DFT results

Crystal; Space group; System; Method; Volume [Å³/atom]; expt.
Mg4In4Sn; Cm; -; r2SCAN meta-GGA; 24; -
Mo4AuGeC2; P-6m2; -; HISS; 13; -
Al4B3As7; Imm2; -; r2SCAN meta-GGA; 19; -
GaBNSb; P3m1; at 4.5 GPa; r2SCAN+rVV10; 15; -
Fe2NiB; I-4; -0.5% uniaxial strain along [001]; DFT (PBEsol); 9; -
Sr2HfNiO6; P4/mmm; -2.25% biaxial strain parallel to (110); PET-OMat-S (machine-learned potential); 13; -
UFe3B2; P6/mmm; +4.5% biaxial strain parallel to (0001); SCAN+rVV10; 11; unstrained UFe3B2 (P6/mmm): volume = 11.04 Å³/atom (diffraction)
CsRbPtH4; I-4m2; +2% uniaxial strain along [100]; optB88-vdW; 22; -